First-principles data

With rev-vdW-DF2, we obtain for ordered ZrSnS₀.₅Se₃.₅ in P3m1, No. 156 a GH of 21.11 GPa, an E_VRH of 52.24 GPa, a C11 of 107.0 GPa and a C12 of 25.80 GPa. With PET-OMAD-S (machine-learned potential), we obtain for a neutral Zr vacancy (site 1 of 2) in Zr2InS4 in P2/m (28-atom cell, from the pure elements) a ΔEf of 4.14 eV. Calculations on substitutional Pt on the Pd site in 1T-PdSe₂ (1 in 9) with HSE yield an average DOS within approximately ±0.4 eV of the Fermi level of 0.268 states/eV per atom. Calculations on a (111)-oriented surface of intermetallic CuSn₂ in Fm3̄m, No. 225 (7.4 Å film) with r²SCAN+SOC (remark: doubtful) yield an E_vac − EF of 4.24 eV. With HISS, we obtain for a (101)-oriented surface of intermetallic Hf₂PdCu₂ in P4/mbm, No. 127 (12.3 Å film) an average DOS within approximately ±0.2 eV of the Fermi level of 0.579 states/eV per atom. With r²SCAN, we obtain for a (112̄0)-oriented surface of intermetallic MgLaPd₂ in R3̄m, No. 166 (9.0 Å film) a specific surface energy of 1.13 J/m2. Calculations on substitutional Bi on the Cd site in stannite SnCdCu₂Te₄ (1 in 4) with r²SCAN yield a calculated occupied-unoccupied gap of 0.000 eV. With mBEEF, we obtain for a neutral W-on-Ta antisite defect (site 1 of 2) in a sheet of tantalum tungsten molybdenum sulfide (Ta₂WMo₂S₁₀) (30-atom cell, from the pure elements) (remark: doubtful: it includes the strain energy of another functional's geometry) a ΔEf of 0.83 eV. With r²SCAN, we obtain for the (11-20) surface of BeCd3S2Te2 in R3m (10.5 Å film) an ionization potential (IP) of 5.67 eV. Calculations on substitutional I on the Br site (5-fold site) in lithium magnesium bromide (Li₂MgBr₄) in Cmmm, No. 65 (6.25% I) with HSE yield a lattice parameter along the a axis of 7.939 Å, a lattice parameter b of 11.06 Å, a cell length c of 3.889 Å, an average distance from the impurity site to the 5 nearest atoms of 2.884 Å and a relative change in mean atomic volume of 2.205 %. Calculations on a (010)-oriented film of nickel gallium phosphide (Ni₂GaP) (about 8 Å thick (on the ordered crystal's own axes), with Sb for the outermost P) with HISS+SOC yield an average DOS within approximately ±0.2 eV of the Fermi level of 0.300 states/eV per atom. With MACE-MPA-0 (machine-learned potential), we obtain for intermetallic DyTl in Pm3̄m, No. 221 a volume of 27.6 Å^3/atom. In the lab, it shows a volume of 26.22 Å³/atom (diffraction).